Calculated properties

At the DFT (PBEsol) level, InGaNSb [P3m1] (-1% biaxial strain in the (0001) plane) shows an atomic volume of 21.2 Å^3/atom. At the DFT (PBEsol) level, Ni3Zn3GaSb [Amm2] (+1.2% biaxial strain in the (001) plane) shows an atomic volume of 13.6 Å^3/atom. According to MACE-MPA-0 (machine-learned potential), NbTaSrBa3S9 [#156] has an atomic volume of 27.8 Å^3/atom. According to MACE-MPA-0 (machine-learned potential), InGaAlSb3 [P3m1] (+1.2% uniaxial strain along [11-20]) has an atomic volume of 32.0 Å^3/atom. According to MACE-MPA-0 (machine-learned potential), In2Sc2YN5 [#166] (ε_biax = -1% in the (0001) plane) has an atomic volume of 12.6 Å^3/atom. According to RPBE, HfSiC2 [#156] has an atomic volume of 13.5 Å^3/atom. At the PET-MAD-S 1.6 (machine-learned potential) level, Y2Sr2CP2 [#187] shows an atomic volume of 27.2 Å^3/atom. At the DFT (PBEsol) level, AlLiS2 [#160] shows an atomic volume of 19.5 Å^3/atom. According to GFN1-xTB (tight binding), Al3GaAs4 [#38] (ε_biax = +2.4% in the (100) plane) has an atomic volume of 22.9 Å^3/atom. At the DFT (PBEsol) level, Mg4GeSnO8 [#156] shows an atomic volume of 11.5 Å^3/atom. According to DFT (PBEsol), Ni2BaP2 [#139] (ε_biax = +2% in the (001) plane) has an atomic volume of 18.1 Å^3/atom. According to PBE+D3(BJ), Mo3ReS8 [Imm2] (+1.5% uniaxial strain along [100]) has an atomic volume of 17.3 Å^3/atom. According to rigid-ion Morse (force field), ilmenite TiCoO3 (ε_biax = +3% in the (10-10) plane) has an atomic volume of 11.0 Å^3/atom. In experiments on unstrained TiCoO3 (R-3), the volume is 10.27 Å³/atom (diffraction). According to PET-OMat-S (machine-learned potential), Hf5CN4 [I4/mmm] has an atomic volume of 11.8 Å^3/atom. At the DFT (PBEsol) level, NiAs-type PtSb [P63/mmc] shows an atomic volume of 20.6 Å^3/atom. When PtSb (P63/mmc) is measured, the volume is 20.20 Å³/atom (diffraction). At the DFT-LDA level, layered perovskite Ti3Ag2La2O10 (under an applied pressure of 2.5 GPa) shows an atomic volume of 11.6 Å^3/atom. Measurements on Ti3Ag2La2O10 (I4/mmm) at ambient pressure find a volume of 12.43 Å³/atom (diffraction). According to r2SCAN meta-GGA, hcp Mg [#194] (under an applied pressure of 3 GPa) has an atomic volume of 21.0 Å^3/atom. Experiment gives Mg (P63/mmc) at ambient pressure a volume of 23.79 Å³/atom (diffraction). At the MACE-MPA-0+D3(BJ) (machine-learned potential) level, SiO2 [#64] (+0.5% strain applied along the [010] axis) shows an atomic volume of 17.5 Å^3/atom. Experimentally, unstrained SiO2 (P3221) has a volume of 13.03 Å³/atom (diffraction). According to MACE-MPA-0 (machine-learned potential), TbCd2Ga [Fm-3m] has an atomic volume of 22.8 Å^3/atom. According to DFT (PBEsol), Nb2KRbO6 [#38] has an atomic volume of 13.1 Å^3/atom. According to DFT-LDA, NiMn2AuO4 [#47] has an atomic volume of 10.2 Å^3/atom. According to DFT (PBEsol), TaHfN2 [#187] has an atomic volume of 11.1 Å^3/atom. At the r2SCAN meta-GGA level, Cd2RbKO3 [#166] (under an applied pressure of 2 GPa) shows an atomic volume of 23.9 Å^3/atom. At the DFT (PBE) level, sphalerite (ZnS) shows an atomic volume of 20.2 Å^3/atom. When it is measured, the volume is 19.09 Å³/atom (diffraction).